Calculated properties

Ti7N (R-3) by r2SCAN (remark: the magnetic order is undecided) -> net magnetic moment μ 0.04 μ_B/atom
rhombohedral holmium gold sulfide (HoAuS2) (R-3m) by HSE06 (remark: 4f levels left out) -> calculated bandgap energy 2.67 eV
chalcopyrite BeCN2 by r2SCAN -> net magnetic moment μ 0.00 μ_B/atom
monoclinic Lu2SiO5 (P21/c) by r2SCAN -> shear modulus of elasticity 57 GPa, Young's modulus of elasticity 148 GPa; vs measured: Lu2SiO5 (C2/c): shear modulus = 71 GPa (polycrystal, 295 K, impulse excitation), Young's modulus = 176 GPa (polycrystal, 295 K, impulse excitation)
9R-BaRuO3 (R-3m), (10-11) surface by r2SCAN -> vacuum work function 2.75 eV
trigonal scandium indium gallium sulfide (ScInGa2S6) (P31) by r²SCAN, at 300 K with vibrations -> V(300 K) from r2SCAN with phonon contributions 24.07 Å³ per atom
M'-YTaO4 by PBE0 -> calculated bandgap energy 6.53 eV; vs measured: optical gap = 5.1 eV (at an unstated temperature, from absorption and luminescence, on a powder)
orthorhombic CuPdSe2Cl (Pnma), temperature: 300 by Boltzmann equation in r²SCAN+rVV10 -> average lattice thermal conductivity at 300 K from the Boltzmann transport equation with r2SCAN 4.22 W/m·K, lowest directional κ_L at 300 K (r2SCAN, phonon BTE) 3.02 W/m·K, max-to-min anisotropy ratio of the phonon thermal conductivity at 300 K from r²SCAN BTE calculations 1.61, ⟨Γ/ω⟩ (phonon BTE, r2SCAN, 300 K) 2.06 %, r2SCAN BTE coherent share of κ_lat at 300 K 3.97 %
CsIn2SbAs (R-3m), (10-14) surface by r²SCAN+rVV10 -> specific surface energy 0.26 J m-2
monoclinic thallium niobium selenide (TlNbSe3) (P21/c), temperature: 600, bands: hse06, carriers: electrons, doping: 19 by AMSET without the carriers' screening of phonons (r²SCAN's bands fitted to HSE06's, with spin-orbit coupling) -> AMSET electron drift mobility at T = 600 K 6 cm² V⁻¹ s⁻¹, μ_e (AMSET, 600 K, second-best axis) 1 cm² V⁻¹ s⁻¹, Fröhlich scattering fraction for electrons in the impurity-free crystal at 600 K 96 %, electron POP scattering rate at 600 K (undoped crystal) 291.7 per ps, electron drift mobility μ computed using AMSET at a carrier density of 10¹⁹ cm⁻³ and 600 K 5 cm² V⁻¹ s⁻¹, σ (AMSET, n_e = 10¹⁹ cm⁻³, T = 600 K) 9 S/cm
triclinic CsIn(SeO3)Br2 (P-1), temperature: 300 by Boltzmann equation in r²SCAN (remark: relaxed again to an a axis 8% shorter than its try's) -> ⟨Γ/ω⟩ (phonon BTE, r2SCAN, 300 K) 8.01 %
tetragonal lithium copper silver antimonide (Li4CuAgSb2) (P-4m2) by r2SCAN -> E_f -0.49 eV/atom
rhombohedral calcium gallium nitride (CaGa3N3) (R3m) by HSE06 with spin-orbit coupling where it matters, averaged at 300 K, over all directions -> avg. m_h* at the HSE06 level 0.50 m0
H-phase Ti2CS by r2SCAN -> crystallographic density D_x 4.66 g cm⁻³, E_compound − E_competing phases -56 meV per atom, cohesion energy 6.40 eV/atom, total density of states (TDOS) at E_F 0.24 per eV per atom; vs measured: density = 4.6 g/cm³ (211 MAX phase)
hexagonal copper cobalt aluminum oxide (Cu4Co3AlO8) (P63/mmc) by r²SCAN+U -> shear modulus of elasticity 77 GPa, Young's modulus of elasticity 204 GPa
hexagonal yttrium silicide (YSi2) (P6/mmm) by rev-vdW-DF2 -> crystallographic density D_x 4.22 g cm⁻³, E_compound − E_competing phases 101 meV per atom, total density of states (TDOS) at E_F 0.68 per eV per atom; vs measured: density = 4.265 g/cm³ (hexagonal, X-ray)
tetragonal thallium zinc tin telluride (Tl2ZnSnTe4) (I-42m), temperature: 300 by r²SCAN+rVV10 -> LTC in the direction of easiest heat flow at 300 K from the phonon Boltzmann equation at the r2SCAN level 0.75 W/m·K, isotopically pure average lattice thermal conductivity at 300 K (r2SCAN, BTE) 0.45 W/m·K, r2SCAN BTE 4ph share of heat-carrying phonon scattering at T = 300 K 29.5 %, mean free path above which phonons carry half of the heat at 300 K (Boltzmann transport, r²SCAN) 4.5 nm, phononic thermal conductivity κ_ph parallel to the crystallographic a axis at 300 K from the BTE at the r2SCAN level 0.30 W/m·K, r2SCAN lattice thermal conductivity κ_L in the b direction at 300 K from the phonon Boltzmann equation 0.30 W/m·K
cubic iron telluride (FeTe2) (Pa-3) by HSE06 -> calculated bandgap energy 0.00 eV; vs measured: FeTe2 (marcasite, Pnnm): band gap = 0.92 eV (polycrystal, thermal gap, from data above 600 K)
rhombohedral MgSc4Te4Se (R3m) by r²SCAN+rVV10 -> cell volume per atom 24.3 Å³ per atom
monoclinic Ba2Zn2BrF7 (P21/m) by TASK -> calculated direct–fundamental bandgap difference (TASK) 0.04 eV
cation-ordered orthorhombic ZnTiN2, (320) surface by r2SCAN (remark: may be polar) -> specific surface energy 1.85 J m-2
SbPS4 (C2) by r²SCAN+rVV10 -> E_f -0.25 eV/atom
monoclinic AgCuHgZnI6 (C2) by r²SCAN+rVV10 -> crystallographic density D_x 5.70 g cm⁻³, E_compound − E_competing phases 7 meV per atom, cohesion energy 2.23 eV/atom
tetragonal Lu-Hf-Au compound LuHfAu4 (P4/mmm), (110) surface by r2SCAN -> vacuum work function 4.31 eV